Computed values

* Br5RbYb2 [I4/mcm, No. 140]: r²SCAN+rVV10 mean atomic volume 29 Å3/atom
* NaScSn [Pnma, No. 62]: DFT-PBE mean atomic volume 28 Å3/atom
* VCr2C2 [Cmcm]: DFT-r2SCAN net magnetic moment μ 0.0 μB/atom
* ullmannite-type IrSSb: DD-r²SCANH with spin-orbit coupling computed bandgap 1.9 eV
* C4Mg3N8Tl2 [C2/m, No. 12]: r²SCAN+rVV10 net magnetic moment μ 0.0 μB/atom
* O2Rb2 [Pnma, No. 62]: DFT-r2SCAN formation energy from the elements -1.1 eV per atom; vs experimental value: O2Rb2 (Immm): formation enthalpy = -472 kJ/mol, or -1.223 eV/atom (298 K)
* NiAs-type MnSe [P63/mmc]: DFT-r2SCAN density 5.63 g cm⁻³, cohesive energy of the solid 3.80 eV per atom; vs experimental value: MnSe (Fm-3m): cohesive energy = 680 kJ/mol (heats of formation); MnSe (cubic, Fm-3m): density = 5.59 g/cm³ (288 K)
* NbO6Re [P1, No. 1]: r²SCAN+U density 5.58 g cm⁻³, decomposition energy ΔEd (compound minus competing phases) 7 meV per atom
* CuLi2O2 [Immm, No. 71]: DFT-PBE shear modulus 44 GPa, Young's modulus E 114 GPa
* Al3Cu3Zr2 [Im-3m, No. 229]: DFT-r2SCAN computed bandgap 0.0 eV
* FO2Sb [Cmc2_1, No. 36]: r²SCAN+rVV10 formation energy from the elements -1.8 eV per atom
* KS4SiY [P2_1, No. 4]: DFT-r2SCAN formation energy from the elements -1.7 eV per atom
* As2Sn [P-3m1, No. 164]: DFT-r2SCAN bulk modulus K 75 GPa
* ClLuO [R-3m, No. 166]: DFT-PBE computed direct band gap 4.89 eV
* AsBaK [P6_3/mmc, No. 194], start: r²SCAN: GW (G0W0 from r²SCAN) computed bandgap 1.4 eV
* Hg3(HF2)F [C2/m]: DFT-HSE06 computed bandgap 1.6 eV
* AgTe2Y [P-3m1, No. 164]: r²SCAN+rVV10 density 6.62 g cm⁻³, decomposition energy ΔEd (compound minus competing phases) 6 meV per atom, cohesive energy of the solid 4.21 eV per atom; vs experimental value: AgTe2Y (trigonal, CuScS2 type, P3m1): density = 6.6 g/cm³ (X-ray)
* C2LaMo [P6_3/mmc, No. 194]: DFT-r2SCAN mean atomic volume 14 Å3/atom
* N2S3O·H2O [P1]: r²SCAN+D4 net magnetic moment μ 0.0 μB/atom
* FeO4Sr [I4_1/a, No. 88]: r²SCAN+U+rVV10 mean atomic volume 14 Å3/atom
* AgBiI6Li2 [C2, No. 5]: r²SCAN+rVV10 formation energy from the elements -0.8 eV per atom
* CrO4V [Pnc2, No. 30]: DFT-r2SCAN mean atomic volume 10 Å3/atom; vs experimental value: CrO4V (Cmcm): volume = 11.38 Å³/atom (diffraction)
* Li4O5W [I4/m, No. 87]: DFT-r2SCAN formation energy from the elements -2.4 eV per atom
* Bi2Mn2Ni3O12 [R-3, No. 148]: DFT-r2SCAN mean atomic volume 10 Å3/atom
* Fe3O12PdSm4 [P2_1/c, No. 14]: a study of an altermagnet's splitting in HSE06 (with r²SCAN's k-mesh correction) (remark: from a coarse k-mesh) average altermagnetic spin splitting (HSE06) 0.179 eV
* B5Nb2 [C2/m, No. 12]: DFT-PBE shear modulus 232 GPa, Young's modulus E 538 GPa
* Al3LaPt2 [C2/m, No. 12]: DFT (LDA) mean atomic volume 18 Å3/atom
* AuLuO2 [R-3m, No. 166]: r²SCAN+rVV10 formation energy from the elements -2.4 eV per atom
* FeTe3V [P2_1/m, No. 11]: r²SCAN+rVV10 net magnetic moment μ 0.0 μB/atom
* ClHORb2 [P2_1/m, No. 11]: r²SCAN+rVV10 density 3.18 g cm⁻³, decomposition energy ΔEd (compound minus competing phases) 12 meV per atom, cohesive energy of the solid 3.41 eV per atom
* Cu2ZnGeS4 [P-42c]: r²SCAN, from the elastic constants longitudinal sound velocity vl (polycrystalline average) 5.49 km/s, shear-wave speed in the polycrystal 2.91 km/s, θD from the elastic constants Cij 362 K; vs experimental value: Cu2ZnGeS4 (I-42m): Debye temperature = 340 K (polycrystal, from elastic constants, from ultrasonic pulse-echo speeds of sound)
* KCuMoS4 [P4/n]: DFT-r2SCAN formation energy from the elements -0.8 eV per atom